* TbNiAl [P$\bar{6}$2m, hexagonal]: r²SCAN volume per atom 18.0 Å3/atom; vs measured: volume = 18.21 Å³/atom (diffraction)
* SrCuSi [P63/mmc]: GGA-PBEsol volume per atom 22.0 Å3/atom
* CoCuGa$_3$ [P3m1, trigonal]: r²SCAN formation energy per atom -0.19 eV/atom
* Zr$_2$Ga$_3$ [Fdd2, orthorhombic], (120)-oriented surface: r²SCAN surface energy 1.66 J m-2